Calculated properties

DFT (PBEsol) predicts that Sc3Pt2Mg (P4/mmm) has a volume of 18.8 Å³ per atom.

PET-MAD-S 1.6 (machine-learned potential) gives Sn2GeSi5 (P-42m) (+1.5% uniaxial strain along [110]) a volume of 24.1 Å³ per atom.

In the lab, unstrained TiSe (P63/mmc) shows a volume of 17.06 Å³/atom (diffraction). DFT (PBEsol) gives NiAs-type TiSe (P63/mmc) (-1% biaxial strain in the (11-20) plane) a volume of 16.3 Å³ per atom.

rVV10 predicts that TiSnS2Se2 (Pm) (at 2 GPa) has a volume of 22.5 Å³ per atom.

HSE06 hybrid DFT predicts that LaPd2SbAs (Cmcm) has a volume of 21.1 Å³ per atom.

DFT (PBEsol) gives Cu2SO (Fmmm) a volume of 13.9 Å³ per atom.

HSE06 hybrid DFT predicts that Hf2Ir2BiSb (P-4m2) has a volume of 21.2 Å³ per atom.

rSCAN gives ordered Sn2.5Si0.5Pb2 (R3m) a volume of 36.2 Å³ per atom.